At the r2SCAN level, Y4Mg [R-3m] shows an electron count per formula unit in the interstitial region of 0.32.
According to r2SCAN+rVV10, UY₃Tl₃Se₈ [#166] has a 6s orbital population per Tl atom (occupied states) of 1.9, a thallium 6s band centre (filled states only, valence band top at zero) of -4.67 eV, a 6p orbital population per Tl atom (occupied states) of 0.9, a 4d orbital population per Y atom (occupied states) of 1.8, a 6d orbital population per U atom (occupied states) of 2.3 and a 5f orbital population per U atom (occupied states) of 2.9.
According to GW (G0W0 from r2SCAN), CuBS2 [I-42d] has a calculated minimum direct band gap of 2.88 eV, a calculated energy gap including spin-orbit interaction of 2.87 eV and a calculated minimum direct band gap with spin-orbit coupling of 2.87 eV. When it is measured, the optical gap is 3.61 eV (at an unstated temperature, by diffuse reflectance, on a powder).
At the r2SCAN with HSE06 band edges level, Co on Mg's site in MgZn7O8 [Cm] shows a (+/2+) thermodynamic transition level above the valence band edge of 0.38 eV.
At the r2SCAN+rVV10 level, PdHgFr₂Cl₆ [#139] shows a principal component of the electric field gradient at the mercury site of -48.7 ×10²¹ V/m², a η_Q(Hg) of 0.00, an absolute value of the nuclear quadrupole coupling constant of mercury of 456 MHz and a highest-frequency Hg NQR line of 228 MHz.
At the r2SCAN+rVV10 level, the rock salt-structured ScN(001)/Sb(0001) interface shows an interface spacing of 3.15 Å.
According to r2SCAN+rVV10, the Mössbauer signal from 193Ir nuclei in Ir₂Ac₄Se [#166] has an iridium quadrupole splitting Δ of -0.43 mm/s, a principal component of the electric field gradient at the iridium site of -2.77 ×10²¹ V/m² and a η_Q(Ir) of 0.00.
At the r2SCAN level, Pt₃Pd₂Sr [#191] shows an absolute value of the nuclear quadrupole coupling constant of palladium of 53.2 MHz, a highest-frequency Pd NQR line of 16.0 MHz, a principal component of the electric field gradient at the platinum site of -12.4 ×10²¹ V/m² and a η_Q(Pt) of 0.79.
At the r2SCAN level, BiBa₂F₈ [#44] shows a m*_h,b of 7.1 m_0, a hole effective mass along the a axis of 29 m_0 and a hole mass parallel to the c-axis of 42 m_0.
According to r2SCAN+U, La2MgMnO6 [R-3] (at 300 K) has a median mean free path (MFP) of heat-conducting phonons of 3.2 nm, a κ-weighted median phonon speed of 2.4 km/s and a median τ of heat-carrying phonons of 1.9 ps.
According to r2SCAN, GaPt₂Ge [#59] has a principal component of the electric field gradient at the platinum site of -25.4 ×10²¹ V/m² and a η_Q(Pt) of 0.00.
According to r2SCAN+rVV10, botallackite (tribasic copper chloride) (temp. 300 K) has a κ_L along a in a single 100 nm grain of 1.4 W/(m·K), an intragranular κ_lat along the b axis (grain size 100 nm) of 6.5 W/(m·K) and an intragrain lattice thermal conductivity along c for a grain size of 100 nm of 3.3 W/(m·K).
According to r2SCAN+SOC, Cr2NiRh [P4/mmm] has an orbital magnetic moment of chromium with spins along c of -0.009 μ_B and a local orbital moment on Cr for spin quantisation along the a axis of 0.000 μ_B.
At the r2SCAN+SOC level, p-type carriers in Al₃Ru₄B₂ [#123] (remark: The undoped crystal's own electrons and holes change the coefficient by 10 μV/K or more up to 10²¹ per cm³ at 300 K, up to 10²¹ at 600 K and up to 10²¹ at 900 K, and the second set's often at heavier doping and lower temperature too. Those values hang on the overlap, and on giving electrons and holes the same relaxation time. r2SCAN can close a real gap. HSE06 gives these bands no gap) shows a maximum S²σ/τ at 600 K of 0.38 ×10¹⁰ W/(m K² s).
According to r2SCAN+SOC, electrons in BaLa2In2S7 [Pbam] has a maximum S²σ/τ at 300 K of 2.6 ×10¹⁰ W/(m K² s).
At the r2SCAN level, Ag2HgSiSe2S2 [C2] shows a u_rms(Si) along a at 298 K of 0.112 Å, a Si rms displacement from equilibrium along b, ⟨u_b²⟩^(1/2), at 298 K of 0.106 Å, an rms displacement of Si along c at 298 K of 0.107 Å, a u_rms(Se) along a at 298 K of 0.143 Å, a Se rms displacement from equilibrium along b, ⟨u_b²⟩^(1/2), at 298 K of 0.162 Å and an rms displacement of Se along c at 298 K of 0.160 Å.